DFT results

With DD-r²SCANH, we obtain for Ta2O5 [Cmmm] (at 9 GPa) a calculated band gap of 4.5 eV. Experiment gives Ta2O5 (phase not stated) at ambient pressure a band gap of 3.85 eV (crystalline).

With LDA, we obtain for BeCdSn2P4 [I-4] a hole mass (harmonic mean over directions) of 0.160 m_e.

With PBEsol, we obtain for HgBe₃Te₄ [P4̄3m, No. 215] (+3% biaxial strain in the (110) plane) (remark: doubtful) a mean electronic relative permittivity of 9.392 and a long-wavelength refractive index (mean over directions) of 3.065.

Calculations on InS [Pnnm, No. 58] (+1% biaxial strain in the (100) plane, other dimensions held) with r2SCAN yield a mean distance to the nearest neighbour of 2.533 Å, a shortest distance from S to its first shell of neighbours of 2.533 Å and a longest distance from S to its first shell of neighbours of 2.565 Å.

Calculations on Cu₂Ca₃ [P3̄m1, No. 164] with r2SCAN yield an energy of formation of 0.0 eV/atom.

Calculations on Cu₂LaAsP [I4mm, No. 107] with rev-vdW-DF2 yield a density of states within about 0.2 eV of the Fermi level of 0.341 states/eV per atom.

With LDA, we obtain for Ga₂BAs₃ [P3m1, No. 156] an energy of formation of 0.0 eV/atom.

With AM05, we obtain for GaInTe [P3m1, No. 156] (-1% uniaxial strain along [0001]) a density of states within about 0.2 eV of the Fermi level of 0.321 states/eV per atom and a mean Fermi velocity of 7.799 10⁵ m/s.

With MACE-MPA-0 (machine-learned potential), we obtain for LaZrNi4Ga2 [P-6m2] a volume of 16 Å³/atom.

With TM, we obtain for ZnZr₄Hf [P4/mmm, No. 123] a density of states within about 0.2 eV of the Fermi level of 1.288 states/eV per atom.

With HSE06, we obtain for Au2ZnGeS4 [I-42m] a calculated smallest direct gap of 0.749 eV and a hole mass (harmonic mean over directions) of 0.265 m_e.

Calculations on Pb₂SeTe [R3̄m, No. 166] (-1.5% biaxial strain in the (0001) plane) with optB88-vdW yield an energy relative to the unstrained cell of 2.998 meV/atom and a mean in-plane stress, positive in tension of -0.961 GPa.

Calculations on Lu₃LaS₄F₄ [Imm2, No. 44] with r2SCAN yield a static permittivity of 27.

Calculations on V2NbFe [Fm-3m] with PBEsol yield a density of states within about 0.2 eV of the Fermi level of 0.663 states/eV per atom, a mean Fermi velocity of 4.068 10⁵ m/s, a shear modulus (Hill average) of 92.19 GPa, a Young's modulus (Hill average) of 242.4 GPa, an elastic constant C11 of 396.6 GPa and an elastic constant C12 of 128.3 GPa.

Calculations on AlMnSi [Pnma, No. 62] with HSEsol yield a mean electron mass of 0.87 m_e.

With r2SCAN, we obtain for WFeV₂ [P4/mmm, No. 123] (remark: doubtful: the cells may be in different spin or electronic states, so their differences needn't come from the stated change) an energy of mixing from VW and VFe in the Pm-3m structure of 105.5 meV/atom.

Calculations on Al₃B₂As₅ [Imm2, No. 44] (+3% biaxial strain in the (100) plane) with HSE06 yield a lowest optical phonon at the zone centre (negative if imaginary) of 84.07 cm⁻¹.

Calculations on AgTi₄ [I4/mmm, No. 139] with PBEsol (remark: without LO-TO splitting) yield a top optical phonon of 259 cm-1.

With B3LYP, we obtain for NiAs-type BaO [P63/mmc] (-1.2% uniaxial strain along [1-100]) a lowest optical phonon at the zone centre (negative if imaginary) of 73.76 cm⁻¹.

With LDA (VWN), we obtain for ZnCuIr₂ [C2/m, No. 12] a density of states within about 0.2 eV of the Fermi level of 0.902 states/eV per atom and a mean Fermi velocity of 3.280 10⁵ m/s.

Calculations on RhPtMo₂ [Pmm2, No. 25] with r2SCAN yield an energy of formation of -0.3 eV/atom.

Calculations on Al₄AsSb₃ [Pmm2, No. 25] with r2SCAN yield a density of 4.107 g/cm³, a mean distance to the nearest neighbour of 2.575 Å, a lattice constant a of 4.282 Å, a lattice constant b of 8.572 Å, a lattice constant c of 6.038 Å and a mean distance from the Al site to its 4 nearest neighbours of 2.622 Å.

With MACE-MPA-0 (machine-learned potential), we obtain for Ag4Pd4Ge [I4/mmm] (on the lattice of Cu4Ag4Ge) a lowest optical phonon at the zone centre (negative if imaginary) of 85.17 cm⁻¹.

Calculations on SnAu [P6̄m2, No. 187] (on the lattice of AuAl) with r2SCAN (remark: without LO-TO splitting) yield a top optical phonon of 207 cm-1.

With mBJ, we obtain for ilmenite-type MgGeO₃ [R3̄, No. 148] (+1% uniaxial strain along [0001]) a calculated band gap of 6.0 eV. In experiments on unstrained MgGeO3 (Pbca), the optical gap is 5.68 eV (polycrystal, 295 K, diffuse reflectance).

With WC, we obtain for SnSi₃Ge₆ [Cm, No. 8] (+1.12% shear strain between [010] and [100]) a calculated smallest direct gap of 0.404 eV.

Calculations on SnPb₃Se₂S₂ [C2/m, No. 12] with LDA yield an energy of formation of -0.6 eV/atom.

With HSE06, we obtain for In₃BN₂P₂ [P4̄m2, No. 115] (-1.5% biaxial strain in the (001) plane) a density of states within about 0.2 eV of the Fermi level of 0.069 states/eV per atom, an energy relative to the unstrained cell of 4.270 meV/atom and a mean in-plane stress, positive in tension of -2.740 GPa.

With SCAN+rVV10, we obtain for ZrMn2O6 [P-31m] (at 10 GPa) (remark: not the ground state) a net moment of 0.7 μB/atom.

With TM, we obtain for Sn₂PbSSe₂ [P3̄m1, No. 164] (remark: doubtful: the cell isn't fully relaxed) a volume of 26 Å³/atom.

Calculations on ZnAgSbO₄ [I4̄, No. 82] with r²SCANh+SOC yield a calculated band gap of 1.5 eV.

Calculations on Pd5Ag [P4/mmm] with PBEsol yield a phonon-limited resistivity at 300 K of 12 μΩ cm.